{"compound": "2H-WS2", "space_group": "No. 194", "system": "free-standing 2D crystal, thickness of 4 layers", "method": "optB88-vdW", "valence band maximum below the vacuum level [eV]": 5.36, "measured": "WS2 (R3m): ionisation energy = 5.74 eV (film, 1 layer)"}
{"compound": "rhombohedral AlCu", "space_group": "No. 166", "method": "WC", "calculated E_gap [eV]": 0.00, "measured": "AlCu (body-centered orthorhombic): band gap = 0 eV (metallic, no gap)"}
{"compound": "Ti4CS", "space_group": "F222", "method": "PBEsol", "calculated E_gap [eV]": 0.00}
{"compound": "Ta6CN2", "space_group": "P312", "system": "neutral N vacancy (site 1 of 2), 27-atom cell", "method": "PBEsol", "near-Fermi-level density of states (DOS, window half-width ≈ 0.4 eV) [states/eV per atom]": 0.448}
{"compound": "InGaP2", "space_group": "Pmn21", "system": "(100) surface, 8.1 Å film", "method": "LDA", "valence band maximum below the vacuum level [eV]": 5.59}
{"compound": "Ba2TiVO6", "space_group": "P4/mmm", "method": "WC", "remark": "doubtful: the smearing may have much effect on the result", "maximum atom-resolved spin moment [Bohr magnetons]": 0.782}
{"compound": "tetragonal BiIn2P", "space_group": "No. 99", "method": "PBE", "atomic volume [Å³/atom]": 27.7}
{"compound": "orthorhombic PbHgPt10Si2", "space_group": "No. 47", "method": "PBE", "remark": "doubtful", "near-Fermi-level density of states (DOS, window half-width ≈ 0.4 eV) [states/eV per atom]": 0.426}